First-principles data

K6OSe2 (P-3m1), +4.5% shear strain between [1-100] and [0001]; TASK; median energy of optical transitions: 8.543 eV
Ta3WC4 (Pm-3m); HSE06; DOS near EF (about ±0.2 eV): 0.281 states/eV per atom
rocksalt CuH; PBEsol (remark: doubtful); Voigt-Reuss-Hill Poisson ratio ν_VRH: 0.376; polycrystalline longitudinal sound velocity: 5.240 km/s; vt (polycrystal): 2.337 km/s; elastic Debye temperature θD: 410.2 K
Ge2Si (P-62m); MS-B86bl; V/N: 18 Å³ per atom
Cs2Hg2Br2I3Cl (Pm), +1.6% uniaxial strain along [001]; PBEsol; average electron effective mass: 0.56 m₀
In2Al5As6Bi (R3m); WC; DOS near EF (about ±0.4 eV): 0.114 states/eV per atom
FeNiCu2 (P4mm); PBEsol; V/N: 11 Å³ per atom
LuSe3 (Cmcm), on the lattice of ScSe3; r2SCAN+D3(BJ); average nearest-neighbor distance: 2.743 Å; Lu-site bond length averaged over the 9 nearest neighbours: 2.901 Å
Ge8SiC7 (P3m1), +1.6% biaxial strain in the (0001) plane, other dimensions held; GFN1-xTB (tight binding) (remark: doubtful: it relaxed to a cell whose proportions differ from the given one's by over 8%); DOS near EF (about ±0.4 eV): 0.257 states/eV per atom; elastic strain energy: 7.100 meV atom⁻¹; mean in-plane stress σ∥ (positive = tensile): 4.907 GPa
In4B2Sb3As3 (P-4m2); HSE06; computed bandgap energy: 0.0 eV
MgZn5S6 (P3m1); GLLB-SC; average electron effective mass: 0.21 m₀
LaNiO6Br (P312); HSE06 (remark: not the ground state); C33: 200.4 GPa; C44: 59.17 GPa
ZrTiVN3 (P3m1), +1.6% biaxial strain in the (0001) plane; LDA; computed bandgap energy: 0.0 eV
C7H6FN3O4S2 (P1), +2.4% biaxial strain in the (001) plane, other dimensions held; r2SCAN+D3(BJ); elastic strain energy: 1.075 meV atom⁻¹; mean in-plane stress σ∥ (positive = tensile): 0.650 GPa
RuSn4 (P3121); HSE06; computed bandgap energy: 0.0 eV
COTe (R3m), at 2 GPa; PBEsol+D3; V/N: 21 Å³ per atom
YNbO4 (P-4m2); PET-OMat-S (machine-learned potential); lowest optical-branch frequency at the BZ center (negative for an imaginary mode): -183.5 cm^-1
Sc2CoIn (P4/mmm); PBEsol+DMFT; largest screened d-shell local moment in the paramagnetic phase: 0.448 Bohr magnetons; max. instantaneous d moment: 1.479 Bohr magnetons; QP mass enhancement: 1.562
Mn4Pd8MgZnBi2 (C2/m); PBEsol; B0: 128 GPa
cubic LaInO3; RS-DDH (remark: doubtful: the result may have an error that comes from the set-up or the analysis); median energy of optical transitions: 9.667 eV
Cd2Zn5Te7 (R3m), -0.5% biaxial strain in the (0001) plane; r2SCAN; strain component in the direction normal to (0001): 0.323 %
Sc4AsTeSe3 (P1), Cm order; HSE06; computed bandgap energy: 0.0 eV
Ta6Zr6PdPt3 (R3); MACE-MPA-0 (machine-learned potential); enthalpy of formation: -0.4 eV/atom
MgZn2HgSe4 (Aem2); r2SCAN; enthalpy of formation: -0.8 eV/atom
MnNiAl2 (P4/mmm); SCAN; magnetic moment: 0.7 μB/atom [experiment: Ni0.5Mn0.5Al (alloy, Pm-3m): saturation moment per atom 0.385 μB (4 K, vibrating sample magnetometry)]
GaS (R-3m), -2% biaxial strain in the (10-10) plane; r2SCAN+D3(BJ); computed bandgap energy: 1.8 eV [experiment: GaS (3-layer polytype, R-3m): band gap 2.55 eV (film, room-temperature photoluminescence)]
SrO6Br2 (C2/c); AM05; V/N: 16 Å³ per atom
NaHSe (Ama2); rev-vdW-DF2; average electron effective mass: 0.30 m₀
YScGa2N4 (R3m); r2SCAN; D_calc: 6.090 g/cm^3; average nearest-neighbor distance: 2.216 Å; length of lattice vector a: 3.185 Å; c lattice constant: 61.32 Å; Ga-site bond length averaged over the 6 nearest neighbours: 2.187 Å
Ca3HfTiO7 (I4mm), at 16 GPa; SevenNet-l3i5 (machine-learned potential); V/N: 12 Å³ per atom
Hf2TaV3C4 (P-3m1); WC; DOS near EF (about ±0.2 eV): 0.500 states/eV per atom; degree of spin polarisation around EF: 16.77 %; highest spin moment of any atom: 0.737 Bohr magnetons
RbHf2Cl6 (P-31m); HSE06; DOS near EF (about ±0.2 eV): 0.733 states/eV per atom